yttrium gallium oxide Y₃GaO₆ (space group Cmc2₁), at 12 GPa by PBEsol => calculated band gap 3.94 eV; vs observed: Y3GaO6 (Cmc21) at ambient pressure: band gap = 5.49 eV (powder, UV-visible absorption)
ordered HgS₀.₆Se₀.₄ (space group R3m) by HSE06 (remark: doubtful: it includes the strain energy of another functional's geometry) => formation energy -0.27 eV per atom
A15 vanadium-gallium, +3% biaxial strain in the (001) plane by PBEsol+DMFT => largest lasting moment of a d shell in the paramagnet 0.420 μB, largest instantaneous moment of a d shell 1.930 μB, mass enhancement of the quasiparticles 1.410
TlSe-type thallium indium telluride, at 6 GPa by r2SCAN (remark: doubtful: the gap is so narrow that the bands may be crossed or inverted) => calculated smallest direct gap 0.515 eV
tungsten mononitride (space group P6₃mc) by PBEsol => lowest optical phonon at the zone centre (negative if imaginary) 44.92 cm⁻¹
YScC (space group P2/m) by SCAN => density of states within about 0.2 eV of the Fermi level 0.762 states/eV per atom
intermetallic Ag₆In (space group C2/m), on the lattice of Ag6Al by HSE06 => calculated band gap 0.00 eV
fluorite-type gold dialuminide, +1.2% biaxial strain in the (001) plane by EAM (force field) => energy relative to the unstrained cell -1.507 meV/atom, mean in-plane stress, positive in tension -0.873 GPa
ordered In₂.₅Ga₀.₅S₄ (space group I-4), -1% uniaxial strain along [110] by r2SCAN+D3(BJ)-ATM => volume 22.9 Å³ per atom
Mn₂CaSi₂N (space group I4/mmm) by MACE-MPA-0 (machine-learned potential) (remark: not the ground state) => lowest optical phonon at the zone centre (negative if imaginary) 132.3 cm⁻¹
intermetallic PdIn (space group Pm-3m), -1.6% uniaxial strain along [110] by PBEsol => volume 17.0 Å³ per atom
Al4NPAs2 (space group P-4m2) by r2SCAN (remark: doubtful) => electron effective mass 0.22 electron masses
scandium titanium phosphide ScTiP₂ (space group I4₁/amd) by PET-OMAD-S (machine-learned potential) => volume 16.3 Å³ per atom
tantalum niobium nitride TaNb₂N₃ (space group R32) by PBEsol => calculated band gap 0.00 eV
Cd₂Mg₂Se₃S (space group Pmm2) by PET-OMat-S (machine-learned potential) => shear modulus (Hill average) 34.39 GPa, Young's modulus (Hill average) 87.25 GPa, highest zone-centre vibration of the computed cell 247.0 cm⁻¹, energy of mixing from MgCdS2 and MgCdSe2 in the Pmmn structure 5.050 meV/atom, Poisson's ratio (Hill average) 0.269, longitudinal speed of sound in a polycrystal 4.577 km/s
titanium niobium aluminum carbide TiNbAlC (space group P6₃mc) by HSE06 (remark: doubtful: it includes the strain energy of another functional's geometry) => formation energy -0.79 eV per atom